wurtzite HgTe by Stillinger-Weber (force field) → average volume per atom 33.7 A^3/atom; vs observed: HgTe (F-43m): volume 33.50 Å³/atom (diffraction)
Al4 As6 Ga1 In1 in C222, +2.4% isotropic strain within the (001) plane by GGA-PBEsol → effective mass of electrons 0.07 m₀
HfSnO$_{4}$ in I4$_{1}$/a, under 4 GPa pressure by r²SCAN → change in cell volume -1.899 %
Bi$_{2}$SeTe$_{2}$ in C2/m by DFT-LDA → average volume per atom 30.4 A^3/atom
AgSbO$_{3}$ in C2/c by GGA-PBE → density 5.260 g cm⁻³, average distance from each atom to its closest neighbor 1.976 angstrom, a-axis lattice constant 11.70 angstrom, lattice constant b 10.76 angstrom, unit-cell parameter c 5.926 angstrom, conventional unit cell angle β 110.0 deg; vs observed: a = 8.457, b = 9.875, c = 8.929 Å (298 K, powder X-ray diffraction, on the paper's own axes)
SrAu$_{2}$ in P6/mmm, biaxial ε$_{∥}$ = -1.5%, (0001) plane by r²SCAN → lowest zone-center optical phonon frequency (negative if imaginary) 44.33 cm-1
half-Heusler LiZnAs in F$\bar{4}$3m by PBE+D3(BJ) → Voigt–Reuss–Hill shear modulus 45.36 GPa, Young's modulus E in the Hill approximation 109.0 GPa, elastic stiffness c11 110.6 GPa, elastic stiffness c12 35.82 GPa, elastic stiffness c44 51.62 GPa
Y6AlC2Pb in P4/mmm by PET-OMAD-S (machine-learned potential) (remark: without LO-TO splitting) → maximum zone-center phonon frequency (no LO-TO splitting) 504 cm-1
cotunnite-type ThO$_{2}$ by GGA-PBEsol → lowest zone-center optical phonon frequency (negative if imaginary) 60.17 cm-1, average electronic part of the relative permittivity 5.500, direction-averaged n(0) 2.345; vs observed: ThO2 (Fm-3m): electronic permittivity 4.7 (295 K, infrared ellipsometry); ThO2 (thorianite, fluorite type, Fm-3m): refractive index 2.2 (at 589 nm, natural mineral, index varies)
LaLuO2S in P3m1, +1.5% biaxial strain in the (0001) plane, other dimensions held by PBE0@PBE → computed lowest direct band-gap energy E$_{dir}$ 5.019 eV
α-GaN, biaxial ε$_{∥}$ = -1.5%, (0001) plane by PET-OMat-S (machine-learned potential) → total energy per atom referenced to zero strain 6.943 meV atom⁻¹, avg. in-plane stress (+ = tension) -6.389 GPa
NiCuAl$_{4}$ in Cmmm by GGA-PBE → electronic DOS in a window of about ±0.2 eV centered on the Fermi energy 0.347 states/eV per atom
LiNiVO$_{4}$ in Imma by r²SCAN → largest atomic spin magnetic moment 1.640 Bohr magnetons
LaYAl$_{2}$O$_{6}$ in I$\bar{4}$2m, biaxial ε$_{∥}$ = -3%, (001) plane by GGA-PBEsol (remark: doubtful) → directional harmonic mean hole mass ⟨1/m$_{h}$*⟩⁻¹ 0.918 m₀
Hf2GeSiO8 in I-4 by GGA-PBEsol → ε(0) 16.1
RuIrCo in P3m1 by MACE-MPA-0 (machine-learned potential) → average volume per atom 13.3 A^3/atom
SnCdO$_{2}$ in P4/nmm by DFT-LDA → computed E$_{gap}$ 1.02 eV
RuMnO$_{4}$ in Cmmm by GGA-PBEsol (remark: doubtful) → electronic DOS in a window of about ±0.2 eV centered on the Fermi energy 0.508 states/eV per atom, spin polarization ratio near the Fermi energy 25.79 %, largest atomic spin magnetic moment 2.328 Bohr magnetons
CrO$_{3}$ in Ama2 by GW (G₀W₀@PBE) (remark: doubtful: the step to a band edge, which was taken from another method's bands, may not hold here) → computed lowest direct band-gap energy E$_{dir}$ 4.065 eV; vs observed: optical gap 2.0 eV
Sc2GaAlO6 in Cm by SevenNet-0+D3(BJ) (machine-learned potential) → B$_{0}$ 160 GPa
ZrBr$_{3}$ in P6$_{3}$/mcm, biaxial ε$_{∥}$ = +1.6%, (11$\bar{2}$0) plane by r2SCAN+D3(BJ) → average volume per atom 31.6 A^3/atom
RhPtO$_{4}$ in Cmmm, uniaxially strained by +0.75% along [010] by GGA-PBEsol → total energy per atom referenced to zero strain 0.560 meV atom⁻¹, σ (uniaxial, tension positive) 2.687 GPa
Sr2IrPdO6 in I4/m by GGA-PBE (remark: doubtful) → spin polarization ratio near the Fermi energy 9.61 %
GeGa2Te4 in I-4m2 by RPBE → electronic DOS in a window of about ±0.2 eV centered on the Fermi energy 0.505 states/eV per atom
W$_{5}$MoN$_{6}$ in Imm2 by GGA-PBEsol → average volume per atom 10.1 A^3/atom
α-cristobalite GeO2 in P41212, -0.8% biaxial strain in the (001) plane by PET-MAD-S 1.6 (machine-learned potential) → average volume per atom 14.5 A^3/atom; vs observed: unstrained GeO2 (P42/mnm): volume 9.21 Å³/atom (diffraction)
Ca$_{6}$GaN$_{5}$ in P6$_{3}$/mcm, at the lattice parameters of Sr$_{6}$GaN$_{5}$ by GGA-PBE → elastic stiffness c33 109.3 GPa, elastic stiffness c44 0.49 GPa, Poisson's ratio (Hill) 0.294
Sn$_{2}$Si$_{3}$C$_{2}$Ge$_{3}$ in R3m, biaxial ε$_{∥}$ = +2.4%, (0001) plane by GGA-PBEsol → strain perpendicular to the (0001) plane -0.992 %
NiAs-type CrSe in P63/mmc, +5.4% shear strain between [1-100] and [0001] by CHGNet 0.3.0 (machine-learned potential) (remark: not the ground state) → total energy per atom referenced to zero strain 4.341 meV atom⁻¹, shearing stress (τ) 1.113 GPa
Ti$_{2}$Ni$_{2}$AlP in R3m by GGA-PBE → a-axis lattice constant 3.961 angstrom, unit-cell parameter c 19.51 angstrom, density 5.096 g cm⁻³, average distance from each atom to its closest neighbor 2.392 angstrom
Ge$_{2}$InSbTe$_{5}$ in P3m1, uniaxially strained by +1% along [11$\bar{2}$0] by rev-vdW-DF2 → average volume per atom 29.9 A^3/atom
Li$_{2}$HCl in R$\bar{3}$m, uniaxially strained by +1% along [1$\bar{1}$00] by PBE0@PBE → computed E$_{gap}$ 5.68 eV